Simulation summary

At the r²SCAN level, VCoGe (P-43m) shows a calculated density of 7.152 g/cm3, a mean NN distance of 2.349 Å and a cell parameter a of 5.534 Å. At the WC level, ordered Cd<sub>0.75</sub>Mg<sub>0.25</sub>S<sub>0.25</sub>Se<sub>0.75</sub> (P3m1) shows an electron band mass of 0.10 m0. According to MS2, Mn<sub>2</sub>FeGa (P4/mmm) has a magnetic moment of 1.5 μB/atom. Experimentally, Mn2FeGa (tetragonal Heusler (D0_22-type), I4/mmm) has a saturation moment per atom of 0.1775 μB (5 K, magnetometry). According to r²SCAN, Ag2CdSiS2Se2 (C2) (-1.6% uniaxial strain along [010]) has an electron band mass of 0.17 m0.